| crystal | space group | system | theory | remark | result | experiment |
|---|---|---|---|---|---|---|
| Zn2CaAs2 | #164 | - | rev-vdW-DF2 | - | density 5.11 g/cm³; energy above competing phases -79 meV/atom | density 5.06 g/cm³ (CaAl2Si2 type, X-ray density, X-ray diffraction) |
| GaIr2O6 | P-421m | - | r2SCAN meta-GGA | - | shear modulus 108 GPa; Young's modulus 284 GPa | - |
| fluorite-type niobium dihydride | - | - | r2SCAN meta-GGA | - | volume 7.8 Å³ per atom | volume 7.92 Å³/atom (diffraction) |
| Ta3W4 | I4/mmm | slab: large | RPBE | - | adsorption energy of O by RPBE -1.95 eV | - |
| GaScN2 | #33 | - | HSE06 hybrid DFT | - | formation energy -1.13 eV per atom | - |
| YRuO3 | Pnma | interstitial O | r2SCAN meta-GGA | - | binding energy of one added O atom -1.42 eV; volume that one added O atom takes up 6.3 Å³; change of the cell's net moment with one O atom added 0.00 μB | - |
| α-ZrSi | Pnma | dilute Al solute | r2SCAN meta-GGA | - | heat of solution of Al on Zr's site 1.48 eV; heat of solution of Al on Zr's site at saturation 1.53 eV; change of volume by one atom of Al on Zr's site -3.6 Å³; binding energy of Al on Zr's site with a vacancy 0.24 eV | - |
| SiC6P2H18Cl4 | #14 | - | r2SCAN+rVV10 | - | lattice energy 139.8 kJ/mol | - |
| Sc3N2 | #12 | - | r2SCAN meta-GGA | - | net magnetic moment 0.00 μB per atom | - |
| SmCo9Si2 | I41/amd | (100) surface | r2SCAN meta-GGA | - | adsorption energy of O by r2SCAN -1.22 eV; adsorption energy of C by r2SCAN 1.15 eV; adsorption energy of C less that of O by r2SCAN 2.375 eV | - |
| Al2Cu3Ba | #65 | (110) face | r2SCAN meta-GGA | - | surface energy 0.83 J/m² | - |
| PtMg15S16 | #229 | - | r2SCANh | - | net magnetic moment 0.00 μB per atom | - |
| BaSrO4 | #65 | - | r2SCAN+rVV10 | - | volume 15.1 Å³ per atom | - |
| diopside (calcium magnesium metasilicate) | - | neutral Si vacancy (V_Si) | r2SCAN meta-GGA | - | change of the net moment by a vacancy 2 μB | - |
| FeCaP2O7 | #2 | - | r2SCAN+U | - | net magnetic moment 0.00 μB per atom | - |
| SnAg7 | #225 | - | r2SCAN+rVV10 | - | volume 17.6 Å³ per atom | - |
| WCs2Se4 | #62 | - | r2SCAN+rVV10 | - | shear modulus 9 GPa; Young's modulus 22 GPa | - |
| anti-Th3P4-type Bi3La4 | - | - | r2SCAN meta-GGA | - | volume 34.9 Å³ per atom | - |
| NiZrGe2 | #129 | - | r2SCAN meta-GGA | - | shear modulus 81 GPa; Young's modulus 202 GPa | - |
| Zn3Ni2Gd | #191 | (30-31) face | r2SCAN meta-GGA | - | work function 3.82 eV | - |
| Sn3AgLa3 | #63 | - | r2SCAN meta-GGA | - | density 6.95 g/cm³; energy above competing phases 103 meV/atom; cohesive energy 4.21 eV/atom; states at Fermi level 0.70 per eV per atom | - |
| Zn2HgMgSe4 | #82 | - | r2SCAN+rVV10 | - | formation energy -0.82 eV per atom | - |
| 1T-germanium ditelluride | #164 | - | r2SCAN+rVV10 | - | bulk modulus 27 GPa | - |
| L12 AuPd3 | #221 | - | OFR2 | - | volume 15.2 Å³ per atom | - |
| Hf4NaN5 | #87 | - | r2SCAN meta-GGA | - | density 11.59 g/cm³; energy above competing phases 17 meV/atom; cohesive energy 6.84 eV/atom; states at Fermi level 0.20 per eV per atom | - |
| ZrSb | #225 | - | r2SCAN meta-GGA | - | volume 25.0 Å³ per atom | - |
| pentatungsten trisilicide (W5Si3) | #140 | - | r2SCAN meta-GGA | - | density 14.58 g/cm³; energy above competing phases 20 meV/atom; cohesive energy 6.89 eV/atom; states at Fermi level 0.46 per eV per atom | density 14.4 g/cm³ (298 K) |
| Pd2SnSb | P-6m2 | (10-10) surface | RPBE | on the Sn side of (10−10), next to Sn | barrier to splitting adsorbed O2 in RPBE 0.566 eV; transition-state energy for splitting O2 in RPBE -0.07 eV | - |
| Al4ZnAs4Se | #160 | - | G0W0 with the Wannier-Mott model (from r2SCAN) | with the binding by the Wannier-Mott model | energy of the lowest direct exciton by G0W0 and the Bethe-Salpeter equation 2.74 eV | - |
| CoAcC2 | #38 | neutral C vacancy (V_C), C-rich | r2SCAN meta-GGA | - | formation energy 1.29 eV | - |
| Sc7AsS5 | Cmcm | - | r2SCAN+rVV10 | - | formation energy -1.92 eV per atom | - |
| NaPb3Te4 | Cmmm | (130) surface | r2SCAN+rVV10 | - | surface energy 0.41 J/m² | - |